DFT results

Within r2SCAN+rVV10, BaBi2O6 (P-31m) is found to have a heat of formation of -1.55 eV/atom.
tetragonal ZnBeSi$_2$P$_4$ (I$\bar{4}$, no. 82) was studied in LAK, where its heat of formation equals -0.43 eV/atom.
Within r2SCAN, cubic Hf-Mn-Ni compound HfMnNi$_4$ (F$\bar{4}$3m, no. 216) is found to have a heat of formation of -0.41 eV/atom.
triclinic Zr$_6$ZnO (zirconium zinc oxide) (P$\bar{1}$, no. 2) was studied in r2SCAN, where its heat of formation equals -0.76 eV/atom.
Within r2SCAN, trigonal Al$_2$TiN$_3$ (aluminum titanium nitride) (P$\bar{3}$m1, no. 164) is found to have a heat of formation of -1.53 eV/atom.
Within r2SCAN, rhombohedral Hf$_3$Pb$_4$TeO$_{13}$ (R3m, no. 160) is found to have a heat of formation of -2.36 eV/atom.
rock-salt barium monosulfide was studied in r2SCAN, where its heat of formation equals -2.43 eV/atom. When it is measured, the formation enthalpy is -110 kcal/mol (298 K).
tetragonal CdMgGe$_2$As$_4$ (I$\bar{4}$, no. 82) was studied in r2SCAN+rVV10, where its heat of formation equals -0.24 eV/atom.
Within r2SCAN, chalcopyrite zinc germanium diarsenide is found to have a heat of formation of -0.23 eV/atom. Measurements on it find a formation enthalpy of -73.2 kJ/mol.
Within r2SCAN, antiperovskite SnMn$_3$N is found to have a heat of formation of -0.33 eV/atom.
Within HSE06, Fe3Si2O8 (P21/c) is found to have a heat of formation of -2.23 eV/atom.
La5Ir2 (C2/c) was studied in r2SCAN, where its heat of formation equals -0.61 eV/atom.
Within r2SCAN, beta-gallium oxide hydroxide is found to have a heat of formation of -1.71 eV/atom. When GaO(OH) (Pnma) is measured, the formation enthalpy is -705.1 kJ/mol, or -1.827 eV/atom (powder, from solubility measurements and heat-capacity entropy).
monoclinic Ti$_2$MoC$_2$ (titanium molybdenum carbide) (C2/m, no. 12) was studied in r2SCAN, where its heat of formation equals -0.66 eV/atom.
ThFe4Co (P-6m2) was studied in r2SCAN, where its heat of formation equals -0.03 eV/atom.
Within HSE06, Mg3WO6 (R3) is found to have a heat of formation of -2.57 eV/atom.
tetragonal Sr$_2$HCl$_2$F (P4/nmm, no. 129) was studied in r2SCAN, where its heat of formation equals -2.71 eV/atom.
Within r2SCAN, β-niobium subnitride is found to have a heat of formation of -1.05 eV/atom. When Nb2N (P-31m) is measured, the formation enthalpy is -255.6 kJ/mol (298.15 K, combustion bomb calorimetry).
CaN2 (I4/mmm) was studied in r2SCAN, where its heat of formation equals -0.65 eV/atom.
monoclinic FeLaGe$_2$O$_7$ (P2$_1$/c, no. 14) was studied in r2SCAN+U, where its heat of formation equals -2.36 eV/atom.
Th3P4-type La$_3$Te$_4$ was studied in PBEsol, where its heat of formation equals -1.62 eV/atom.
monoclinic In$_2$Ti$_2$O$_7$ (indium titanium oxide) (C2/m, no. 12) was studied in r2SCAN, where its heat of formation equals -2.62 eV/atom.
Within r2SCAN, cubic MnZrF6 (Fm-3m) is found to have a heat of formation of -3.62 eV/atom.
Within r2SCAN+rVV10, hexagonal CaIn$_2$P$_2$ (calcium indium phosphide) (P6$_3$/mmc, no. 194) is found to have a heat of formation of -0.77 eV/atom.
orthorhombic LiSi$_2$N$_3$ (Cmc2$_1$, no. 36) was studied in r2SCAN, where its heat of formation equals -1.32 eV/atom.
Within r2SCAN, cubic Ca-Cu-Bi compound CaCuBi (F$\bar{4}$3m, no. 216) is found to have a heat of formation of -0.56 eV/atom.
Ba4BiAsO (I4mm) was studied in r2SCAN+rVV10, where its heat of formation equals -1.77 eV/atom.
spinel Cu$_2$GeO$_4$ was studied in r2SCAN, where its heat of formation equals -1.18 eV/atom.
monoclinic Ca-Mg-Cu compound CaMg$_2$Cu$_2$ (C2/m, no. 12) was studied in r2SCAN, where its heat of formation equals -0.08 eV/atom.
CdGaAlS4 (I-4) was studied in r2SCAN+rVV10, where its heat of formation equals -1.00 eV/atom.
Within r2SCAN, hexagonal Mn$_5$Ge$_3$ (manganese germanide) (P6$_3$/mcm, no. 193) is found to have a heat of formation of -0.19 eV/atom.
parawollastonite (CaSiO3) (P21/c) was studied in r2SCAN, where its heat of formation equals -3.28 eV/atom. When CaSiO3 (wollastonite, P-1) is measured, the formation enthalpy is -3.3853 eV/atom (298 K).